AM05 run on In2Se [P6_3/mmc, No. 194], neutral Se-site vacancy, supercell of 24 atoms finished: density of states within about 0.4 eV of the Fermi level = 0.359 states/eV per atom
r2SCAN+D3(BJ) run on In3GaSe4 [Pm], sheet, 1 layer finished: formation energy = -0.6 eV/atom
AM05 run on Pd6HfGe4 [P-6m2] (remark: doubtful: it includes the strain energy of another functional's geometry) finished: formation energy = -0.6 eV/atom
DFT (PBEsol) run on RhTeS2 [R-3m, No. 166] finished: volume = 21 Å³/atom
rVV10 run on Hf2Zr3Se10 [C2/m, No. 12] (remark: doubtful: the gap is so narrow that the bands may be inverted) finished: hole mass (harmonic mean over directions) = 0.416 m_e
HSE06+D3 run on Hf3TiS2Se6 [C2/m, No. 12], two-dimensional crystal, layer count 2 finished: ionization energy = 6.0 eV
SevenNet-0 (machine-learned potential) run on RbAgPtF6 [P312, No. 149] finished: elastic constant C44 = 8.58 GPa, Poisson's ratio (Hill average) = 0.358
PET-MAD-S 1.6+D3(BJ) (machine-learned potential) run on W4S4Te3Se [Cm, No. 8] finished: bulk modulus = 55 GPa
DFT (PBEsol) run on CaZn2GaAl [Imm2, No. 44], (100)-oriented surface, film 8.1 angstroms in thickness finished: work function = 3.9 eV
DFT (r2SCAN) run on NiPt [I4_1/amd, No. 141], (001)-oriented surface, film 3.8 angstroms in thickness finished: surface energy = 2.2 J/m2
DFT (PBEsol) run on EuIn2Ir4Ge4 [I-42m, No. 121] finished: lattice constant a = 6.901 Å, lattice constant c = 8.702 Å, density = 11.55 g/cm³, mean distance to the nearest neighbour = 2.505 Å, shortest distance between two atoms = 2.360 Å; vs lab value: a = 6.902, c = 8.715 Å
r2SCAN+rVV10 run on zircon-type ZrSiO4, Cd incorporated on the Zr sublattice, substituted fraction x = 1/6 (remark: doubtful: the moment doesn't fit the electron count, so bands are partly filled on this k-mesh) finished: net spin moment of the cell = 1.875 μB, largest spin moment on one atom = 0.148 μB
r2SCAN+SOC run on Mg5In4Al [P4/mmm, No. 123] finished: density of states within about 0.2 eV of the Fermi level = 0.342 states/eV per atom
optB88-vdW run on HfO2 [P42/nmc], Cr substituting for Hf, 1 in 8 finished: theoretical widest gap near the Fermi level = 1.792 eV, theoretical gap between filled and empty levels = 1.792 eV; vs lab value: undoped HfO2 (phase not stated): band gap 5.5 eV (bulk)
DFT (PBEsol) run on TaNbPd [P4/nmm, No. 129], (100)-oriented surface, film 8.2 angstroms in thickness finished: density of states within about 0.2 eV of the Fermi level = 0.939 states/eV per atom
DFT (PBEsol) run on AlSb [F-43m], Li substituting for Al, 1 in 27 (remark: doubtful: the moment doesn't fit the electron count, so bands are partly filled on this k-mesh) finished: net spin moment of the cell = 0.750 μB, largest spin moment on one atom = 0.050 μB
hybrid DFT (HSE06) run on Sn3Ge11 [R3m], In substituting for Sn (site 2 of 3), 1 in 9 finished: density of states within about 0.4 eV of the Fermi level = 0.085 states/eV per atom
DFT (r2SCAN) run on ZrGe [Cmcm, No. 63], neutral C interstitial, supercell of 24 atoms finished: density of states within about 0.4 eV of the Fermi level = 0.372 states/eV per atom
rSCAN run on CaMgS2 [Cmcm, No. 63] finished: hole mass (harmonic mean over directions) = 0.556 m_e
DFT (PBEsol) run on CoNi4Cu3 [P3m1, No. 156], (11-20)-oriented surface, film 3.7 angstroms in thickness finished: mean distance to the nearest neighbour = 2.345 Å, distance between the film's outermost nuclei = 2.436 Å, shortest distance between two atoms = 2.159 Å
hybrid DFT (HSE06) run on La4AlIn3Se8 [Cm, No. 8] finished: mean distance from In to its nearest neighbour = 2.647 Å, mean distance from Al to its nearest neighbour = 2.489 Å
MS1 run on ThRuSi3 [I4mm, No. 107], (100)-oriented surface, film 8.4 angstroms in thickness finished: work function = 3.9 eV
DFT (PBEsol) run on Ba3Hf2MnO9 [P-3m1, No. 164], neutral Ba-site vacancy (site 2 of 2), supercell of 30 atoms finished: mean outward shift of the defect site's first shell of neighbours = 0.026 Å, largest shift of a host atom = 0.123 Å
hybrid DFT (HSE06) run on Rh2CoAl3 [P4/mmm, No. 123], neutral Co-site vacancy, supercell of 24 atoms finished: density of states within about 0.4 eV of the Fermi level = 0.190 states/eV per atom, spin polarisation near the Fermi level = 11.20 %, net spin moment of the cell = 1.759 μB, largest spin moment on one atom = 1.238 μB
hybrid DFT (HSE06) run on Rh7In [Fm-3m, No. 225], Ag incorporated on the In sublattice, substituted fraction x = 1/4 finished: density of states within about 0.4 eV of the Fermi level = 0.735 states/eV per atom
hybrid DFT (HSE06) run on Pd8SbP2 [C2/m, No. 12], (100)-oriented surface, film 3.5 angstroms in thickness finished: density of states within about 0.2 eV of the Fermi level = 0.511 states/eV per atom
r2SCAN+rVV10 run on ZnPbTi4N2 [P-6m2, No. 187], Co incorporated on the Ti sublattice (site 2 of 2), substituted fraction x = 1/16 finished: density of states within about 0.4 eV of the Fermi level = 0.553 states/eV per atom
vdW-DF-cx run on In2Te5(II) finished: theoretical band gap = 0.6 eV
r2SCAN+rVV10 run on In4Al4Se3S5 [Pm] finished: mean electron effective mass = 0.30 m_e
hybrid DFT (HSE06) run on Ti2Pd2InSb [Fdd2, No. 43], Sn incorporated on the In sublattice, substituted fraction x = 1/4 finished: theoretical gap between filled and empty levels = 0.000 eV
TPSSh run on CsKTe3 [Cmc2_1, No. 36] finished: theoretical band gap = 1.3 eV
DFT (LDA) run on Sc2S3 [C2/c, No. 15], neutral O interstitial, 30-atom simulation cell, Sc-rich chemical potentials (remark: doubtful: it includes the strain energy of another functional's geometry) finished: formation energy = -1.7 eV